DFT results

AgCaO4P (I-4) by vdW-DF-cx -> calculated smallest direct gap 2.781 eV
BaFS2Sc (P4/mmm) by LAK -> calculated smallest direct gap 2.260 eV
Cu3Se3TeV (R3m), on the lattice of Cu3NbSe3Te by DD-RSH-CAM -> calculated smallest direct gap 1.994 eV
Hg3S5Se3Zn5 (P3m1), +2.4% biaxial strain in the (0001) plane, other dimensions held by SCAN0 -> calculated smallest direct gap 1.554 eV
Cd3S2Te4Zn3 (P3m1) by GW (G0W0 from r2SCAN) -> calculated smallest direct gap 1.016 eV
CsK2TlCl4 (P2/m), +2.4% biaxial strain in the (001) plane, other dimensions held by r2SCAN+SOC -> calculated smallest direct gap 4.297 eV
HfSeH2 (R-3m) by rVV10 -> calculated smallest direct gap 0.948 eV
GeScTe3 (P-31m) by DD-r2SCANH -> calculated smallest direct gap 1.618 eV
TiRu2Ge (Fm-3m) by hybrid DFT (HSE06) -> calculated smallest direct gap 0.932 eV
Zn2ScGa3O8 (R-3m) by M06-SX -> calculated smallest direct gap 4.860 eV
PbF2 (P42/mnm) by DFT (r2SCAN) -> calculated smallest direct gap 4.327 eV [measured: PbF2 (cubic, Fm-3m): band gap = 5.0 eV]
AlGa2N5Sc2 (R3m), at 9 GPa by DD-r2SCANH -> calculated smallest direct gap 2.671 eV
Ca4N4Ti (P-1) by hybrid DFT (HSE06) -> calculated smallest direct gap 2.643 eV
Cd2Se3Zn (Cc) by hybrid DFT (HSE06) -> calculated smallest direct gap 1.706 eV [measured: Cd2Se3Zn (alloy, P63mc): band gap = 1.99 eV (295 K, photoluminescence)]
2H-AgAlO2, +2.25% uniaxial strain along [1-100] by hybrid DFT (HSE06) -> calculated smallest direct gap 4.140 eV
Cd3SnSe4 (I-42m), +1% uniaxial strain along [100] by HSEsol -> calculated smallest direct gap 2.057 eV, E(ε) − E(0) 0.173 meV per atom, uniaxial stress (+ tensile, − compressive) 0.187 GPa
low cristobalite (O2Si), +0.5% biaxial strain in the (001) plane by hybrid DFT (HSE06) -> calculated smallest direct gap 7.382 eV [measured: unstrained O2Si (P42/mnm): optical gap = 8.75 eV (single crystal, 290 K, optical absorption threshold)]
cuprite (Cu2O), +0.75% uniaxial strain along [111] by hybrid DFT (HSE06) -> calculated smallest direct gap 2.054 eV [measured: unstrained Cu2O (Pn-3m): band gap = 2.16 eV]
Cd3HgS2Se2 (R3m), +3% biaxial strain in the (10-10) plane by hybrid DFT (HSE06) -> calculated smallest direct gap 0.910 eV, E(ε) − E(0) 11.80 meV per atom, mean in-plane stress (negative in compression) 2.299 GPa
Br4Cl2NaRbTe (C2) by hybrid DFT (HSE06) -> calculated smallest direct gap 3.502 eV
8H-SZn, +1.6% biaxial strain in the (11-20) plane, other dimensions held by hybrid DFT (HSE06) -> calculated smallest direct gap 3.203 eV [measured: unstrained SZn (8H, P63mc): band gap = 3.83 eV]
CClO2Pb (C2/m), +1% biaxial strain in the (010) plane by DFT (PBEsol) -> calculated smallest direct gap 2.961 eV
Mg2SeTe (P3m1), at 3 GPa by hybrid DFT (HSE06) -> calculated smallest direct gap 2.796 eV
S3Zr (P21/m) by LC-ωPBE -> calculated smallest direct gap 6.950 eV [measured: smallest direct gap = 2.57 eV (ZrSe3 type, single crystal, E perpendicular to b, optical absorption)]